Calculated properties

(11-20)-oriented Ca3S2Se surface [P-6m2], 4.0 Å film | HSE06@PBE | electron affinity 2.16 eV
PbHgTe2 [P3m1], two-dimensional structure, 1 layer | rev-vdW-DF2 | electron affinity 4.93 eV
(11-20)-oriented InGaNSb surface [P3m1], 3.9 Å film | vdW-DF-C09 | electron affinity 3.44 eV
In3Sb3Se2STe6, two-dimensional structure | BLYP (remark: doubtful) | electron affinity 5.06 eV
(11-20)-oriented MgZn4S5 surface [R3m], 3.9 Å film | LDA+U | electron affinity 3.51 eV
B2Te5 [I4/m], (100) surface, 12.0 Å film | PBE | electron affinity 4.44 eV
In3Te2S, sheet | PBEsol | electron affinity 3.94 eV
Bi3SbTe6, two-dimensional structure | PBEsol | electron affinity 4.39 eV
ZnSiN2 [P3m1], (11-20) surface, 9.1 Å film | PBEsol+D3(BJ) | electron affinity 4.09 eV
zinc-blende InP [F-43m], (110) surface, 12.6 Å film | PBEsol+D3 | electron affinity 4.07 eV [measured: electron affinity 4.4 eV ((110) face, derived from the photoelectric threshold)]
BAs [P63/mmc], sheet, 2 layers | r2SCAN | electron affinity 4.70 eV
Si3GeSn2 [Imm2], (100) surface, 4.1 Å film, hydrogen-capped | PBEsol | electron affinity 3.49 eV
Bi4O4Cl3Br [Amm2], two-dimensional structure, 1 layer | r2SCAN+D4 | electron affinity 4.61 eV
SiSn [P63mc], (10-10) surface, 11.1 Å film, hydrogen-capped | PBEsol | electron affinity 3.71 eV
(001)-oriented rock-salt BaSe surface, 16.4 Å film | PBEsol | electron affinity 2.54 eV [measured: BaSe (cubic, Fm-3m): electron affinity 0.95 eV (298 K)]
(11-20)-oriented Y2GaInN4 surface [R-3m], 8.4 Å film | PBEsol | electron affinity 3.05 eV
GaSe, sheet | r2SCAN | electron affinity 3.58 eV
CdCl2-type CoCl2, two-dimensional structure, 3 layers | HSE03 | electron affinity 4.21 eV
zinc-blende BP [F-43m], (110) surface, 19.2 Å film | r2SCAN | electron affinity 5.06 eV
(010)-oriented AlTaO4 surface [Pbcn], 11.3 Å film | AM05 | electron affinity 3.66 eV
(110)-oriented beta-Lu2Si2O7 surface, 10.7 Å film | PBE | electron affinity 2.53 eV
(11-20)-oriented BaNa2S2 surface [P-3m1], 9.1 Å film | r2SCAN | electron affinity 1.53 eV
Al2AsP [P3m1], (11-20) surface, 11.9 Å film | HSE06@PBE | electron affinity 3.59 eV
In2GaSe3, two-dimensional structure | r2SCAN | electron affinity 3.74 eV
(100)-oriented Ta2O5 surface [Cmmm], 7.7 Å film | PBE | electron affinity 3.84 eV [measured: Ta2O5 (phase not stated): electron affinity 3.3 eV]
TiSnSe4 [Imma], (110) surface, 7.8 Å film | PBEsol | electron affinity 5.47 eV
(11-20)-oriented MgZnO2 surface [P3m1], 9.8 Å film | HSE03 | electron affinity 3.23 eV
NbSeSBr2 [C2/m], two-dimensional structure, 1 layer | PBE+D3(BJ) | electron affinity 4.37 eV
(100)-oriented monoclinic GaAlO3 surface, 11.7 Å film | PBEsol | electron affinity 3.73 eV
CdZnCl4 [C2/m], sheet, 1 layer | PBEsol+D3(BJ) | electron affinity 3.76 eV
(11-20)-oriented BaPbSSe surface [R3m], 6.8 Å film | PBE | electron affinity 2.86 eV
(11-20)-oriented wurtzite HgSe surface, 8.9 Å film | SCAN | electron affinity 4.65 eV